First-principles data

Calculations on tetragonal FMnSbSr in P4/nmm (+1.5% strain applied along the [001] axis) with DFT (PBEsol) yield a net moment of 0.0 μB/atom. With DFT (PBEsol), we obtain for tetragonal Al5Co4Ni in P4/m a net moment of 0.0 μB/atom. Calculations on rhombohedral iron palladium (FePd) in R-3m (under an applied pressure of 1.5 GPa) with AM05 yield a net moment of 1.6 μB/atom. In experiments on FePd (disordered fcc, Fm-3m) at ambient pressure, the saturation moment per atom is 1.5 μB (298 K, atomically disordered). Calculations on CsCl-type MnPd with DFT (PBE) (remark: not the ground state) yield a net moment of 2.2 μB/atom. With DFT (PBE), we obtain for orthorhombic FeSn3Ti in Cmce a net moment of 0.4 μB/atom. With DFT (r2SCAN), we obtain for triclinic CsF6MnRb2 in P-1 a net moment of 0.4 μB/atom. With revPBE, we obtain for α-O4Sr2V in I4/mmm a net moment of 0.1 μB/atom. With DFT (PBE), we obtain for CoPdPt in P3m1 (on the lattice of CoPdNi) a net moment of 0.8 μB/atom. With DFT (PBEsol), we obtain for tetragonal CdCoO3 in P4/mmm (under an applied pressure of 2 GPa) a net moment of 0.5 μB/atom. Calculations on CsVMo2O8 in P-3m1 (at 8 GPa) with PW91 yield a net moment of 0.2 μB/atom. With DFT (PBE), we obtain for orthorhombic Co2IrNi in Pmm2 a net moment of 1.1 μB/atom. Calculations on a two-dimensional crystal of copper dichloride (CuCl2) (uniaxial strain εyy = +3%, y in-plane and ⊥ shortest lattice vector) with hybrid DFT (HSE06) (remark: doubtful) yield a net moment of 0.3 μB/atom. With r2SCAN+rVV10, we obtain for monoclinic Co2FeTe4 in C2/m (under an applied pressure of 10 GPa) a net moment of 0.2 μB/atom. With HSEsol, we obtain for monoclinic lithium chromite (LiCrO2) in C2/m a net moment of 0.0 μB/atom. Calculations on MgCoO2 in R-3m (at 6 GPa) with hybrid DFT (HSE06) yield a net moment of 0.8 μB/atom. With DFT (PBE), we obtain for Fe2GeO in Cmmm a net moment of 1.2 μB/atom. Calculations on orthorhombic F2GeO4V2 in Pnma ((100) biaxial strain, ε = -1%) with hybrid DFT (HSE06) yield a net moment of 0.4 μB/atom. With DFT (PBE), we obtain for Heusler Co2GaMn (uniaxial [110] strain of +1.5%, laterally clamped) a net moment of 1.0 μB/atom. As measured, unstrained Co2GaMn (L2_1 full Heusler, Fm-3m) has a saturation moment per atom of 0.975 μB (single crystal, 50 K, vibrating sample magnetometry). Calculations on rhombohedral BiO6Sc2Ti in R32 (under an applied pressure of 4 GPa) with DFT (PBE) yield a net moment of 0.1 μB/atom. Calculations on tetragonal NbO4Ti in P-4m2 (under an applied pressure of 6 GPa) with DFT (PBE) yield a net moment of 0.2 μB/atom. With DFT (PBE), we obtain for tetragonal SiSmZn in P4/nmm (-1.5% strain applied along the [100] axis) a net moment of 2.0 μB/atom. With LDA (VWN), we obtain for rock-salt nickelous oxide ((001) biaxial strain, ε = -1.2%) (remark: not the ground state; doubtful) a net moment of 0.0 μB/atom. Calculations on orthorhombic CdFe5Y5 in Cmcm with DFT (PBE) yield a net moment of 0.0 μB/atom. With DFT (PBEsol), we obtain for Nb2TiVO8 in Pmmm (-1.5% biaxial strain in the (001) plane) a net moment of 0.2 μB/atom.